DFT results

InTa<sub>3</sub>B<sub>3</sub> (Imma, #74) | DFT-r2SCAN | volume: 13.2 Å³/atom
Ta2AlB2 (Pmmn) | DFT-r2SCAN | volume: 11.9 Å³/atom
FePtSi (Pnma) | DFT-r2SCAN | volume: 13.7 Å³/atom
SnNi<sub>2</sub>Co<sub>2</sub>Mn<sub>2</sub>Ge (Pmmm, #47) | DFT-r2SCAN | volume: 12.7 Å³/atom
Ga<sub>7</sub>In<sub>7</sub>Ag<sub>13</sub>IO<sub>28</sub> (P3, #143) | r2SCANh | volume: 13.4 Å³/atom
HfScMgN<sub>3</sub> (C2/m, #12) | DFT-r2SCAN | volume: 11.3 Å³/atom
Ag<sub>2</sub>BaSiS<sub>4</sub> (I-42m, #121) | DFT-HSE06 | volume: 23.2 Å³/atom
Ta2S (P4/nmm) | r2SCAN+D4 | volume: 17.1 Å³/atom [expt.: Ta2S (Pbcm): volume = 17.35 Å³/atom (diffraction)]
Ag<sub>35</sub>La (P-6m2, #187) | DFT (LDA) | volume: 16.5 Å³/atom
GaLuBaSe<sub>4</sub> (Pnma, #62) | r2SCAN+rVV10 | volume: 31.4 Å³/atom
YAH (yttrium orthoaluminate) | DFT-r2SCAN | volume: 11.8 Å³/atom [expt.: volume = 12.34 Å³/atom (diffraction)]
Al3AsSe6 (P31m) | r2SCAN+rVV10 | volume: 26.0 Å³/atom
PbTi<sub>2</sub>O (P6<sub>3</sub>/mmc, #194) | DFT-r2SCAN | volume: 15.3 Å³/atom
SnPbGa<sub>15</sub>Sb<sub>15</sub> (Cm, #8) | r2SCAN+rVV10 | volume: 29.1 Å³/atom
Bi6VO12 (R-3) | DFT-r2SCAN | volume: 14.7 Å³/atom
Re<sub>2</sub>Cr<sub>3</sub>Ba<sub>3</sub>Rb<sub>2</sub>O<sub>20</sub> (I-4, #82) | DFT-r2SCAN | volume: 17.1 Å³/atom